| Compound | Symmetry | Case | expt. | Theory | Remark | Highest zone-center phonon [cm-1] |
|---|---|---|---|---|---|---|
| GaCaAsO | P63mc | - | - | r²SCAN | without LO-TO splitting | 641 |
| BiLi2NaCl6 | R3 | constrained to the NaLi2BiBr6 lattice | - | r²SCAN | without LO-TO splitting | 325 |
| Fe5Mo | C2/m | - | - | r²SCAN | doubtful; without LO-TO splitting | 307 |
| Cu2CdGeTeSe3 | Cm | - | - | GGA-PBEsol | without LO-TO splitting | 251 |
| AlTlCu2SeS3 | P1 | - | - | r²SCAN | without LO-TO splitting | 412 |
| SnSc2ZnN4 | I-4 | - | - | GGA-PBEsol | without LO-TO splitting | 625 |
| Co2TiGe | Fm-3m | - | - | GGA-PBEsol | without LO-TO splitting | 260 |
| Y2IrNi3 | R-3m | - | - | HSE06 | without LO-TO splitting | 261 |
| HgCd3S2Se2 | R3m | shear strain of +1.12% between the [0001] and [11-20] directions | - | PET-OMat-S (machine-learned potential) | without LO-TO splitting | 262 |
| In5P4Sb | Imm2 | - | - | MACE-MPA-0 (machine-learned potential) | without LO-TO splitting | 318 |
| InGa7Se6S2 | P3m1 | +2% uniaxial strain along [11-20], other dimensions held | - | rVV10 | without LO-TO splitting | 296 |
| Au2RhSc | P4/mmm | [110] axis strained uniaxially by -3% | - | GGA-PBEsol | without LO-TO splitting | 230 |
| Cu2CdVS2Se2 | Fmm2 | - | - | SevenNet-l3i5 (machine-learned potential) | without LO-TO splitting | 369 |
| Ru2YP2 | I4/mmm | - | - | MACE-MPA-0 (machine-learned potential) | without LO-TO splitting | 351 |
| D0a Ni3Nb | - | uniaxial [010] strain of +2%, laterally clamped | - | r²SCAN | without LO-TO splitting | 256 |
| Rb4SSe | P4/mmm | under biaxial strain of +1% in the (001) plane | - | WC | without LO-TO splitting | 153 |
| NbS | P-6m2 | -2% biaxial strain in the (10-10) plane | - | SevenNet-0 (machine-learned potential) | without LO-TO splitting | 292 |
| GaSb-I | - | at 4.5 gigapascals | GaSb (zinc blende, F-43m) at ambient pressure: highest zone-centre phonon = 225.6 cm⁻¹ (Raman scattering) | PET-OMat-S (machine-learned potential) | without LO-TO splitting | 234 |
| LaPtGe3 | I4mm | +3% uniaxial strain along [001], other dimensions held | - | HSE06 | without LO-TO splitting | 228 |
| Al4SiC4 | P63mc | under biaxial strain of -1.5% in the (0001) plane | - | r²SCAN | without LO-TO splitting | 911 |
| Ge4SeTe3 | Cmmm | - | - | PET-MAD-S 1.6 (machine-learned potential) | without LO-TO splitting | 176 |
| Co3Si | P63/mmc | - | - | GGA-PBEsol | without LO-TO splitting | 374 |
| MoO2I2 | C2/c | at 2 gigapascals | - | r2SCAN+rVV10 | without LO-TO splitting | 831 |
| kotulskite (PdTe) | - | - | - | HISS | without LO-TO splitting | 183 |
| Al3ScInN5 | R3m | [0001] axis strained uniaxially by -2.4% | - | GGA-PBEsol | without LO-TO splitting | 825 |
| PbRuTeO6 | P312 | -1% biaxial strain in the (0001) plane | - | HSE06 | without LO-TO splitting | 684 |
| CrRbS2 | R3m | under biaxial strain of -2% in the (10-10) plane | - | GGA-PBEsol | without LO-TO splitting | 321 |
| Ti2Rh | I4/mmm | - | - | PET-OMAD-S (machine-learned potential) | without LO-TO splitting | 332 |
| HfSH2 | Pmn21 | - | - | MACE-MPA-0 (machine-learned potential) | without LO-TO splitting | 1338 |
| Cd3BeTe3S | Cm | - | - | PET-MAD-S 1.6 (machine-learned potential) | without LO-TO splitting | 505 |
| Ba2MgSeO6 | Fm-3m | - | - | r2SCAN+D4 | without LO-TO splitting | 676 |
| AlSc5N6 | P-3m1 | - | - | r²SCAN | without LO-TO splitting | 709 |